| crystal | symmetry | system | experiment | functional | remark | result |
|---|---|---|---|---|---|---|
| CuLuNCl | #156 | - | - | DFT-PBEsol | - | hole mass (harmonic mean over directions) 1.993 m_e |
| hexagonal diamond (C) | - | +2% biaxial strain in the (0001) plane, other dimensions held | C (diamond, Fd-3m): hole mass = 1.1 m_e (single crystal, effective mass from Hall data, natural p-type, Hall measurements) | SCC-DFTB (tight binding) | - | hole mass (harmonic mean over directions) 0.563 m_e; energy relative to the unstrained cell 19.94 meV/atom; mean in-plane stress, positive in tension 26.86 GPa |
| InAlO3 | R32 | - | - | HSE06@PBE | - | computed band gap 4.17 eV |
| SnZrS₄ | #115 | - | - | DFT-PBEsol | - | computed band gap 0.00 eV |
| Nb₂ZrPb₃O₉ | #99 | - | - | DFT-PBEsol | - | volume 13.6 Å³/atom |
| Al₂PtTa | #139 | - | - | DFT-PBEsol | - | volume 15.5 Å³/atom |
| AlNiZr | #189 | +2% biaxial strain in the (11-20) plane | - | DFT-PBE | - | strain normal to the (11-20) plane -1.860 % |
| SnCa₃Cl₈ | #156 | - | - | DFT (LDA) | - | hole mass (harmonic mean over directions) 4.089 m_e; shear modulus (Hill average) 10.89 GPa; Young's modulus (Hill average) 28.28 GPa; elastic constant C11 48.67 GPa; elastic constant C12 18.60 GPa |
| Be₂CaAs₂ | #164 | +2% uniaxial strain along [0001] | - | PET-OMAD-S+D3(BJ) (machine-learned potential) | without LO-TO splitting | highest zone-center phonon frequency 472 cm-1 |
| MoSn4S10 | P-3m1 | - | - | DFT (LDA) | - | density of states within about 0.4 eV of the Fermi level 0.231 states/eV per atom |
| La2O2Te | I4/mmm | +2% biaxial strain in the (001) plane | - | DFT-PBE | - | energy relative to the unstrained cell 8.127 meV/atom; mean in-plane stress, positive in tension 2.895 GPa |
| GaSrLi₃Te₄ | #215 | - | - | DFT-PBE | doubtful | static dielectric constant 10.4 |
| TaKO₃ | #221 | -3.6% biaxial strain in the (001) plane, other dimensions held | unstrained TaKO3 (cubic perovskite, Pm-3m): highest zone-centre phonon = 838 cm⁻¹ (295 K, infrared reflectance) | DFT-PBEsol | without LO-TO splitting | highest zone-center phonon frequency 695 cm-1 |
| Ti₂CaEuO₆ | #123 | on the lattice of EuSrTi2O6 | - | DFT-PBEsol | - | net magnetic moment 0.68 μB/atom |
| AuAg₂Cl₃ | #164 | - | - | r2SCAN+D3(BJ)-ATM | - | computed smallest direct gap 0.779 eV |
| AlGa₂As₂Sb | #8 | -1.5% uniaxial strain along [001] | - | PET-OMAD-S+D3(BJ) (machine-learned potential) | - | volume 23.7 Å³/atom |
| InCdHg₄Sr₂ | #166 | - | - | PET-OMAD-S (machine-learned potential) | - | formation energy -0.45 eV/atom |
| Al₃AsSb₂ | #119 | - | - | DFT (LDA) | - | mean electron effective mass 0.10 m_e |
| SnSi₇ | #6 | - | - | DFT-PBEsol | - | volume 21.5 Å³/atom |
| NbAs | #187 | - | NbAs (tetragonal, I41md): bulk modulus = 179.6 GPa (powder, 300 K, high-pressure XRD) | PET-OMAD-S (machine-learned potential) | - | bulk modulus 152 GPa |
| Pt₃Ti₂Se₁₀ | #164 | - | - | GFN1-xTB (tight binding) | - | volume 18.7 Å³/atom |
| NiAs-type ScTe | #194 | +2% biaxial strain in the (0001) plane | - | DFT-PBEsol | - | strain normal to the (0001) plane -2.318 % |
| PdNd₂O₄ | #139 | - | - | SevenNet-0 (machine-learned potential) | - | lowest optical phonon at the zone centre (negative if imaginary) -192.0 cm⁻¹ |
| V₂STe₂ | #156 | - | - | DFT-HSE06 | - | net magnetic moment 0.00 μB/atom |
| VSnS4 | Cmmm | - | - | rSCAN | doubtful: it includes the strain energy of another functional's geometry | formation energy -0.59 eV/atom |
| AlGaMn₂Ge₂ | #99 | - | - | DFT-PBE | - | computed band gap 0.00 eV |
| monoclinic HfO₂ | - | +2.4% biaxial strain in the (001) plane, other dimensions held | - | DFT-PBE | - | mean electron effective mass 1.48 m_e |
| NbBiO₄ | #115 | - | - | DFT-r2SCAN | doubtful: it includes the strain energy of another functional's geometry | formation energy -2.00 eV/atom |
| Al₂GaIn₂As₅ | #44 | on the lattice of In2GaAl2Sb5 | - | WC | - | computed band gap 0.00 eV |
| monoclinic WO₃ | #14 | +3% biaxial strain in the (001) plane | - | DFT-PBE | doubtful | hole mass (harmonic mean over directions) 1.637 m_e |
| pyrite-type GeO₂ | - | - | GeO2 (rutile, P42/mnm): bulk modulus = 265 GPa (single crystal, isothermal, K' assumed 4, diamond anvil cell XRD) | DFT-PBEsol | - | bulk modulus 257 GPa |
| ZrPbPBr | - | sheet, +2.4% biaxial strain in its plane | - | DFT-PBEsol | - | work function 4.25 eV |